Simulation summary

GGA-PBEsol predicts that a Zn_{Cd} center in MgCdSn₂O₆ [R3, rhombohedral] (1-in-4 replacement) has a lattice constant a of 5.374 Å, a lattice constant c of 14.35 Å, a mean distance from the doped site to its 6 nearest neighbours of 2.237 Å and a change in volume per atom of -1.369 %.
GGA-PBE predicts that a Cr_{Mo} center in body-centered cubic Mo (1-in-32 replacement) has a lattice constant a of 3.155 Å, a mean distance from the doped site to its 8 nearest neighbours of 2.708 Å and a change in volume per atom of -0.747 %.
GGA-PBEsol gives rock-salt LiCl [Fm3̄m, cubic] a lattice constant a of 5.061 Å, a density of 2.172 g/cm³, a mean distance to the nearest neighbour of 2.530 Å and a mean distance from Cl to its 6 nearest neighbours of 2.530 Å. When LiCl (Fm-3m) is measured, a = 5.14 Å (300 K) and the density is 2.068 g/cm³ (rock-salt, 298 K).
GGA-PBEsol gives NbTi3Si4 [Pmmm] (under -1.2% of biaxial strain in the (001) plane (on the ordered crystal's own axes)) a lattice constant a of 3.506 Å, a lattice constant b of 4.262 Å and a lattice constant c of 7.660 Å.